Computed values

CoRu3Ni4Si4 (space group Pm)
functional: r2SCAN
atomic volume: 11.6 A^3/atom

Zr4Co3RuSi4 (space group #2)
functional: r2SCAN
atomic volume: 15.0 A^3/atom

Mg2BiPO6 (space group #63)
functional: MACE-MPA-0 (machine-learned potential)
atomic volume: 12.8 A^3/atom
experiment: Mg2BiPO6 (Pnma): volume 12.25 Å³/atom (diffraction)

Ta3Mo3C5N (space group #3)
functional: HSE06
atomic volume: 10.6 A^3/atom

VNiGa2 (space group #123)
functional: r2SCAN
atomic volume: 12.8 A^3/atom

CaCu4Al8 (space group #139)
functional: PBEsol
atomic volume: 15.1 A^3/atom

Y2InN (space group Cmcm)
functional: r2SCAN
atomic volume: 20.5 A^3/atom

InB3N4 (space group #156)
functional: MACE-MPA-0 (machine-learned potential)
remark: doubtful: it relaxed to a cell whose proportions differ from the given one's by over 8%
atomic volume: 8.1 A^3/atom

ordered Sr0.5Ca1.5GeO4 (space group #38)
functional: PBEsol
remark: doubtful: it relaxed to a cell whose proportions differ from the given one's by over 8%
atomic volume: 12.0 A^3/atom

Zr5Ni2Pt (space group #115)
functional: EAM (force field)
atomic volume: 18.9 A^3/atom

Y4BiTe3 (space group #65)
functional: PET-MAD-S 1.6 (machine-learned potential)
atomic volume: 29.8 A^3/atom

AcFBrI (space group #160)
functional: rVV10
atomic volume: 31.4 A^3/atom

Pt6In8Si (space group R-3)
functional: AM05
atomic volume: 19.4 A^3/atom

Cs4RbCuSb2 (space group R-3m)
functional: PET-OMat-S (machine-learned potential)
atomic volume: 45.5 A^3/atom

Al5AsTeSe3 (space group #44)
functional: r2SCAN
atomic volume: 20.9 A^3/atom

Sc6Sn2O (space group #164)
functional: r2SCAN+D3(BJ)-ATM
atomic volume: 19.6 A^3/atom